{"formula": "Fe5CoPtNi", "sg": "P4/mmm", "case": "-1.6% uniaxial strain along [010]", "xc": "PBEsol", "c [Å]": 7.270, "mass density [g/cc]": 10.50, "average distance from each atom to its closest neighbor [Å]": 2.472, "min. Pt–1NN distance [Å]": 2.537, "maximum first-shell Pt–neighbour separation r_max [Å]": 2.653, "average strain perpendicular to the loading direction [%]": 0.753}
{"formula": "hexagonal ordered InSe₀.₅S₀.₅", "sg": "P-6m2, hexagonal", "case": "under uniaxial strain of -1.5% in the [11-20] direction", "xc": "PBE+D3(BJ)", "c [Å]": 16.54, "mass density [g/cc]": 5.104, "average distance from each atom to its closest neighbor [Å]": 2.591, "min. S–1NN distance [Å]": 2.545, "maximum first-shell S–neighbour separation r_max [Å]": 2.553, "average strain perpendicular to the loading direction [%]": 0.391}
{"formula": "rhombohedral Si₇C₃", "sg": "R3m, rhombohedral", "case": "biaxial ε∥ = +0.75%, (0001) plane", "xc": "PBE", "c [Å]": 43.92, "mass density [g/cc]": 2.832, "average distance from each atom to its closest neighbor [Å]": 1.992, "min. C–1NN distance [Å]": 1.897, "maximum first-shell C–neighbour separation r_max [Å]": 1.984, "lattice strain Δd/d0 of the (0001) planes [%]": -0.389}
{"formula": "rhombohedral Tl₆TeO₆", "sg": "R-3, rhombohedral", "case": "under uniaxial strain of +2.25% in the [1-100] direction", "xc": "PBE", "c [Å]": 11.15, "mass density [g/cc]": 7.844, "average distance from each atom to its closest neighbor [Å]": 2.176, "min. O–1NN distance [Å]": 1.972, "maximum first-shell O–neighbour separation r_max [Å]": 1.978, "average strain perpendicular to the loading direction [%]": -0.899}
{"formula": "Pb3MgSnS5", "sg": "I4mm", "case": "+2% biaxial strain in the (100) plane", "xc": "PBEsol", "c [Å]": 29.29, "mass density [g/cc]": 6.219, "average distance from each atom to its closest neighbor [Å]": 2.704, "min. Sn–1NN distance [Å]": 2.633, "maximum first-shell Sn–neighbour separation r_max [Å]": 3.275, "lattice strain Δd/d0 of the (100) planes [%]": -1.390}
{"formula": "MgZn5Se6", "sg": "P3m1", "case": "-0.8% biaxial strain in the (10-10) plane", "xc": "LDA", "c [Å]": 19.48, "mass density [g/cc]": 5.167, "average distance from each atom to its closest neighbor [Å]": 2.416, "min. Se–1NN distance [Å]": 2.403, "maximum first-shell Se–neighbour separation r_max [Å]": 2.540, "lattice strain Δd/d0 of the (10-10) planes [%]": 0.726}
{"formula": "tetragonal FeIr₂Ni₄Ge", "sg": "P4/mmm, tetragonal", "case": "biaxial ε∥ = -0.5%, (100) plane", "xc": "PBE", "c [Å]": 3.743, "mass density [g/cc]": 12.58, "average distance from each atom to its closest neighbor [Å]": 2.528, "min. Fe–1NN distance [Å]": 2.556, "maximum first-shell Fe–neighbour separation r_max [Å]": 2.579, "lattice strain Δd/d0 of the (100) planes [%]": 0.379}
{"formula": "rhombohedral GeBi₂S₄", "sg": "R-3m, rhombohedral", "xc": "rev-vdW-DF2", "remark": "doubtful", "c [Å]": 44.15}
{"formula": "hexagonal SiO₂", "sg": "P6₃22, hexagonal", "case": "biaxial ε∥ = -1.2%, (10-10) plane", "xc": "PBE", "c [Å]": 8.525, "mass density [g/cc]": 2.097, "average distance from each atom to its closest neighbor [Å]": 1.615, "maximum first-shell Si–neighbour separation r_max [Å]": 1.623, "experiment": "unstrained SiO2 (LHP tridymite, P6322): a = 5.05, c = 8.26 Å (high-temperature phase, listed with 400 C); unstrained SiO2 (hexagonal): density 2650 kg/m³ (298 K)"}
{"formula": "trigonal Mg₂SiO₄", "sg": "P-3m1, trigonal", "case": "biaxial ε∥ = -3%, (10-10) plane", "xc": "PBEsol", "c [Å]": 4.647, "mass density [g/cc]": 3.285, "average distance from each atom to its closest neighbor [Å]": 1.753, "min. Mg–1NN distance [Å]": 2.013, "maximum first-shell Mg–neighbour separation r_max [Å]": 2.313, "lattice strain Δd/d0 of the (10-10) planes [%]": 3.026, "experiment": "Mg2SiO4 (forsterite, Pnma): density 3.27 g/cm³ (single crystal, synthetic, grown from boric acid flux)"}
{"formula": "tetragonal TiF₄", "sg": "I4/mmm, tetragonal", "xc": "PBE+D3(BJ)", "remark": "doubtful", "c [Å]": 8.456}
{"formula": "Pb2SnTiO6", "sg": "P4mm", "case": "-2% uniaxial strain along [100]", "xc": "PBEsol", "c [Å]": 4.227, "mass density [g/cc]": 8.577, "average distance from each atom to its closest neighbor [Å]": 2.044, "min. O–1NN distance [Å]": 1.760, "maximum first-shell O–neighbour separation r_max [Å]": 2.205, "average strain perpendicular to the loading direction [%]": 0.771}
{"formula": "SnSiC2", "sg": "P-4m2", "case": "+1.6% uniaxial strain along [100]", "xc": "PBE", "c [Å]": 4.728, "mass density [g/cc]": 5.328, "average distance from each atom to its closest neighbor [Å]": 2.002, "min. Si–1NN distance [Å]": 1.943, "maximum first-shell Si–neighbour separation r_max [Å]": 1.959, "average strain perpendicular to the loading direction [%]": -0.303}
{"formula": "NbZrO4", "sg": "P-4m2", "case": "+0.5% biaxial strain in the (100) plane", "xc": "PBE", "c [Å]": 5.200, "mass density [g/cc]": 6.126, "average distance from each atom to its closest neighbor [Å]": 2.056, "min. Nb–1NN distance [Å]": 2.038, "maximum first-shell Nb–neighbour separation r_max [Å]": 2.048, "lattice strain Δd/d0 of the (100) planes [%]": -0.359}
{"formula": "tetragonal WSi2", "sg": "I4/mmm", "case": "-2.25% biaxial strain in the (100) plane", "xc": "PBE", "c [Å]": 7.700, "mass density [g/cc]": 10.02, "average distance from each atom to its closest neighbor [Å]": 2.561, "min. W–1NN distance [Å]": 2.572, "maximum first-shell W–neighbour separation r_max [Å]": 2.608, "lattice strain Δd/d0 of the (100) planes [%]": 1.245, "experiment": "unstrained WSi2 (I4/mmm): density 9.9 g/cm³ (300 K); unstrained WSi2 (MoSi2 type, I4/mmm): a = 3.212, c = 7.835 Å"}
{"formula": "rhombohedral Cu₃TaSe₃S", "sg": "R3m, rhombohedral", "case": "biaxial ε∥ = +0.5%, (11-20) plane", "xc": "PBEsol", "c [Å]": 9.850, "mass density [g/cc]": 6.149, "average distance from each atom to its closest neighbor [Å]": 2.356, "min. S–1NN distance [Å]": 2.303, "maximum first-shell S–neighbour separation r_max [Å]": 2.310, "lattice strain Δd/d0 of the (11-20) planes [%]": -0.305}
{"formula": "rhombohedral LiAuF₆", "sg": "R-3, rhombohedral", "xc": "PBEsol", "c [Å]": 13.65, "mass density [g/cc]": 5.211, "average distance from each atom to its closest neighbor [Å]": 1.928, "min. F–1NN distance [Å]": 1.911, "maximum first-shell F–neighbour separation r_max [Å]": 2.044, "experiment": "a = 4.995, c = 13.704 Å"}
{"formula": "tetragonal ordered SrZr₀.₅Ti₀.₅O₃", "sg": "I4/m, tetragonal", "case": "under uniaxial strain of -0.75% in the [110] direction", "xc": "r2SCAN", "c [Å]": 8.130, "mass density [g/cc]": 5.283, "average distance from each atom to its closest neighbor [Å]": 2.106, "min. Ti–1NN distance [Å]": 1.953, "maximum first-shell Ti–neighbour separation r_max [Å]": 1.976, "average strain perpendicular to the loading direction [%]": 0.155}
{"formula": "tetragonal Fe₄CoPt₅", "sg": "P4/mmm, tetragonal", "case": "under uniaxial strain of -2.25% in the [100] direction", "xc": "PBEsol", "c [Å]": 18.81, "mass density [g/cc]": 15.85, "average distance from each atom to its closest neighbor [Å]": 2.615, "min. Pt–1NN distance [Å]": 2.615, "maximum first-shell Pt–neighbour separation r_max [Å]": 2.678, "average strain perpendicular to the loading direction [%]": 0.550}
{"formula": "In2GaAlO6", "sg": "R3", "case": "-3% uniaxial strain along [11-20]", "xc": "PBEsol", "c [Å]": 13.70, "mass density [g/cc]": 6.650, "average distance from each atom to its closest neighbor [Å]": 1.943, "min. O–1NN distance [Å]": 1.867, "maximum first-shell O–neighbour separation r_max [Å]": 2.297, "average strain perpendicular to the loading direction [%]": 1.061}
{"formula": "hexagonal Zr₅AgSb₃", "sg": "P6₃/mcm, hexagonal", "case": "under uniaxial strain of -1.6% in the [11-20] direction", "xc": "PBE", "c [Å]": 5.915, "mass density [g/cc]": 7.996, "average distance from each atom to its closest neighbor [Å]": 2.899, "min. Sb–1NN distance [Å]": 2.935, "maximum first-shell Sb–neighbour separation r_max [Å]": 3.108, "average strain perpendicular to the loading direction [%]": 0.414}
{"formula": "tetragonal ordered Mg₀.₅Cd₀.₂₅Zn₀.₂₅O", "sg": "P4/mmm, tetragonal", "case": "biaxial ε∥ = -0.5%, (100) plane", "xc": "PBE", "c [Å]": 4.433, "mass density [g/cc]": 5.481, "average distance from each atom to its closest neighbor [Å]": 2.216, "min. O–1NN distance [Å]": 2.216, "maximum first-shell O–neighbour separation r_max [Å]": 2.239, "lattice strain Δd/d0 of the (100) planes [%]": 0.489}
{"formula": "Au6CdZrSe6", "sg": "R3", "case": "+1.5% biaxial strain in the (0001) plane", "xc": "PBEsol", "remark": "doubtful", "c [Å]": 19.53, "lattice strain Δd/d0 of the (0001) planes [%]": -1.028}
{"formula": "rhombohedral ordered Na₀.₅Li₀.₅NbO₃", "sg": "R3, rhombohedral", "case": "biaxial ε∥ = +0.8%, (11-20) plane", "xc": "PBE", "c [Å]": 14.13, "mass density [g/cc]": 4.337, "average distance from each atom to its closest neighbor [Å]": 1.957, "min. Na–1NN distance [Å]": 2.348, "maximum first-shell Na–neighbour separation r_max [Å]": 2.542, "lattice strain Δd/d0 of the (11-20) planes [%]": -0.482}
{"formula": "tetragonal NaCa₂LaTi₄O₁₂", "sg": "P-42m, tetragonal", "case": "biaxial ε∥ = +1.6%, (100) plane", "xc": "PBE", "c [Å]": 7.975, "mass density [g/cc]": 4.380, "average distance from each atom to its closest neighbor [Å]": 2.079, "min. La–1NN distance [Å]": 2.498, "maximum first-shell La–neighbour separation r_max [Å]": 2.764, "lattice strain Δd/d0 of the (100) planes [%]": -1.157}
{"formula": "rhombohedral ordered Sr₂Hg₀.₅Cd₀.₅Ge", "sg": "R-3m, rhombohedral", "case": "biaxial ε∥ = -1%, (11-20) plane", "xc": "PBEsol", "c [Å]": 26.49, "mass density [g/cc]": 5.917, "average distance from each atom to its closest neighbor [Å]": 3.301, "min. Ge–1NN distance [Å]": 3.295, "maximum first-shell Ge–neighbour separation r_max [Å]": 3.364, "lattice strain Δd/d0 of the (11-20) planes [%]": 0.534}
{"formula": "famatinite-type Cu₃AsSe₄", "case": "under uniaxial strain of +1.5% in the [100] direction", "xc": "r2SCAN", "c [Å]": 10.99, "mass density [g/cc]": 5.617, "average distance from each atom to its closest neighbor [Å]": 2.396, "min. As–1NN distance [Å]": 2.457, "maximum first-shell As–neighbour separation r_max [Å]": 2.457, "average strain perpendicular to the loading direction [%]": -0.576, "experiment": "unstrained Cu3AsSe4 (I-42m): a = 5.57, c = 10.957 Å (298 K), density 5.61 g/cm³"}
{"formula": "Sb2SeTe2", "sg": "R3m", "case": "+1% uniaxial strain along [1-100]", "xc": "PBE+D3(BJ)", "remark": "doubtful", "c [Å]": 28.97}
{"formula": "trigonal YLuAl₂O₆", "sg": "P-3m1, trigonal", "case": "biaxial ε∥ = +1.6%, (10-10) plane", "xc": "PBE", "c [Å]": 11.70, "mass density [g/cc]": 5.728, "average distance from each atom to its closest neighbor [Å]": 1.953, "min. Y–1NN distance [Å]": 2.256, "maximum first-shell Y–neighbour separation r_max [Å]": 2.273, "lattice strain Δd/d0 of the (10-10) planes [%]": -1.562}
{"formula": "rhombohedral Mg₆ZnO₇", "sg": "R-3m, rhombohedral", "case": "under uniaxial strain of +2% in the [11-20] direction", "xc": "r2SCAN", "c [Å]": 50.92, "mass density [g/cc]": 4.048, "average distance from each atom to its closest neighbor [Å]": 2.090, "min. Zn–1NN distance [Å]": 2.105, "maximum first-shell Zn–neighbour separation r_max [Å]": 2.155, "average strain perpendicular to the loading direction [%]": -0.377}
{"formula": "stage-1 RbC₈", "xc": "r2SCAN", "remark": "doubtful", "c [Å]": 22.56, "experiment": "a = 4.95, c = 22.78 Å (on the paper's own axes)"}
{"formula": "CdSnO2", "sg": "P4mm", "xc": "PBE+D3(BJ)", "c [Å]": 4.325, "mass density [g/cc]": 6.394, "average distance from each atom to its closest neighbor [Å]": 2.222}